DFT (PBEsol) gives Y3Sc2InN6 (space group P2/m, No. 10) a volume of 13.1 Å³/atom.
PBE+D3(BJ) predicts that InAlSb2 (space group I-42d) has a volume of 32.0 Å³/atom.
When Ca2N (R-3m) is measured, the volume is 24.02 Å³/atom (298 K, diffraction). PET-OMat-S (machine-learned potential) predicts that Ca2N (space group R-3m, No. 166) has a volume of 23.8 Å³/atom.
r2SCAN meta-GGA predicts that Al5P3Sb2 (space group Cm, No. 8) has a volume of 23.7 Å³/atom.
PET-OMat-S (machine-learned potential) gives CdZnO2 (space group Cm) a volume of 14.6 Å³/atom.
PET-OMat-S+D3(BJ) (machine-learned potential) predicts that B3AlP2As2 (space group Cm, No. 8) has a volume of 14.5 Å³/atom.
MEAM (force field) predicts that PtCu2 (space group C2/m) has a volume of 13.0 Å³/atom.
In experiments on YP (Fm-3m), the volume is 22.69 Å³/atom (diffraction). MACE-MPA-0 (machine-learned potential) predicts that YP (space group I4/mmm, No. 139) has a volume of 22.8 Å³/atom.
PET-MAD-S 1.6 (machine-learned potential) predicts that K3NaIn2Al2 (space group P-4m2) has a volume of 27.9 Å³/atom.
DFT (PBE) gives Re (space group P63/mmc, No. 194) a volume of 14.9 Å³/atom.
PET-MAD-S 1.6 (machine-learned potential) gives Cd5STe4 (space group Cm, No. 8) a volume of 33.1 Å³/atom.
PET-OMat-S (machine-learned potential) predicts that HfTiSi4 (space group Amm2, No. 38) has a volume of 15.4 Å³/atom.